Simulation summary

Q: What does PET-OMAD-S (machine-learned potential) give for AgAl$_2$Cu (P2/m, no. 10) (+2.4% equibiaxial strain in (001))?
A: The lowest zone-centre optic mode frequency (negative when imaginary) is 78.46 cm⁻¹.

Q: What does DFT-PBE give for Ca$_2$N$_2$Zn (I4/mmm, no. 139) (+2.4% uniaxial deformation along [110], cell otherwise fixed) (remark: doubtful)?
A: The static dielectric constant is 18.

Task: estimate the DFT-PBEsol result for CsCuH$_2$O$_2$ (C2, no. 5).
Answer: calculated density 3.592 g/cc, avg. NN distance r$_{NN}$ 1.431 Å, unit cell dimension a 7.738 Å, cell length b 6.506 Å, unit-cell parameter c 4.486 Å and lattice angle β of the conventional cell 109.4 degrees

Task: estimate the SevenNet-l3i5 (machine-learned potential) result for Na4PNF2 (P3m1).
Answer: volume 16 Å³ per atom

Q: What does revTPSS give for RuSiZr (P$\bar{6}$2m, no. 189)?
A: The volume is 16 Å³ per atom.
Measurements on it find a volume of 15.78 Å³/atom (diffraction).

Task: estimate the DFT-PBE result for Ag5HgSbO6 (P-31c) (-3.6% biaxial strain in the (11-20) plane).
Answer: energy difference ΔE with respect to the unstrained lattice 15.70 meV per atom and average in-plane stress (tensile positive) -4.376 GPa

Q: What does DFT (LDA) give for Cu2ZnPbS4 (I-42m)?
A: The average DOS within approximately ±0.2 eV of the Fermi level is 0.246 states/eV per atom and the ΔE (vs. I$\bar{4}$ phase) is 0.96 meV per atom.

Q: What does PET-OMat-S (machine-learned potential) give for Ba$_2$NbO$_6$Sn (P4/mmm, no. 123) (+0.8% equibiaxial strain in (110))?
A: The volume is 15 Å³ per atom.

Task: estimate the LAK result for GaInN$_3$Y (C2/m, no. 12).
Answer: computed band gap 1.4 eV

Q: What does PET-OMAD-S (machine-learned potential) give for Sc5AlN6 (R32)?
A: The lowest zone-centre optic mode frequency (negative when imaginary) is 85.80 cm⁻¹.

Q: What does MACE-MPA-0 (machine-learned potential) give for AgSbSeTe (P3m1, no. 156) (+1% equibiaxial strain in (0001))?
A: The lowest zone-centre optic mode frequency (negative when imaginary) is 42.17 cm⁻¹.

Q: What does DFT-PBEsol give for an isolated sheet of MoSSe?
A: The computed lowest direct band-gap energy E$_{dir}$ is 1.710 eV.